DFT results

hexagonal Ca2La3Si3O13 (space group No. 176) by r2SCAN → volume 13.7 Å³/atom
monoclinic Cs3ScSb2Te6 (space group No. 12) by r2SCAN+rVV10 → volume 37.8 Å³/atom
orthorhombic Ag7Zn2GaSn2 (space group No. 65) by r2SCAN → volume 18.5 Å³/atom
Ni4Se3S (space group Pmn21) by r2SCAN → volume 16.4 Å³/atom
monoclinic K3Ca2UTe6 (space group No. 12) by r2SCAN+rVV10 → volume 35.8 Å³/atom
CsAlP2Se2S5 (space group C2) by r2SCAN+rVV10 → volume 26.0 Å³/atom
triclinic barium hexatitanate (space group No. 2) by r2SCAN → volume 11.5 Å³/atom [experiment: volume 11.44 Å³/atom (diffraction)]
orthorhombic Na2LiMnAs2 (space group No. 72) by r2SCAN → volume 20.7 Å³/atom
tetragonal PdPtCu (space group No. 107) by r2SCAN → volume 13.9 Å³/atom
monoclinic Tl2Ge2Se5 (space group No. 15) by r2SCAN+rVV10 → volume 28.9 Å³/atom [experiment: volume 29.15 Å³/atom (diffraction)]
Sr5Np5O18 (space group P-1) by r2SCAN+U → volume 15.2 Å³/atom
orthorhombic CeEuPt2Ge4 (space group No. 38) by r2SCAN → volume 20.8 Å³/atom
monoclinic In2NpBr8 (space group No. 12) by r2SCAN+rVV10 → volume 37.2 Å³/atom
LaRhCuGaSn (space group P4/nmm) by r2SCAN → volume 20.2 Å³/atom
monoclinic La4GePTe2 (space group No. 10) by r2SCAN+rVV10 → volume 31.5 Å³/atom
orthorhombic Y3Nb2Al9 (space group No. 71) by r2SCAN → volume 19.8 Å³/atom